Simulation summary

[DFT-HSE06] Cs2PtCl2Br2 (Pmm2): volume = 41 Å³/atom
[DFT (LDA)] Tl2SiCl6 (Fm-3m): volume = 23 Å³/atom
[DFT-HSE06] BeMgGeTe4 (I-4): volume = 30 Å³/atom
[DFT (LDA)] sulfur (Cmme) (remark: doubtful: it relaxed to a cell whose proportions differ from the given one's by over 8%): volume = 22 Å³/atom [experiment: S (Fddd): volume 25.76 Å³/atom (298 K, diffraction)]
[MACE-MPA-0 (machine-learned potential)] Mg3Ag2In intermetallic (P4/mmm): volume = 20 Å³/atom
[r²SCAN+rVV10] LaCu2InO4 (P-3m1), -3% biaxial strain in the (0001) plane: volume = 15 Å³/atom
[DFT-r2SCAN] ordered Sn0.125Ge0.625Si0.25 (P3m1): volume = 23 Å³/atom
[SCAN+rVV10] AuBO2 (I-42d): volume = 9 Å³/atom
[DFT-r2SCAN] MgAgAs-type TiPtGe, 6 GPa: volume = 17 Å³/atom
[r²SCAN+D3(BJ)] ordered Ga0.5Al0.5N (P4/nmm): volume = 9 Å³/atom
[DFT-r2SCAN] TiZrC (R-3m): volume = 15 Å³/atom
[DFT-PBEsol] ordered In0.25Ga0.75N (P-4m2): volume = 12 Å³/atom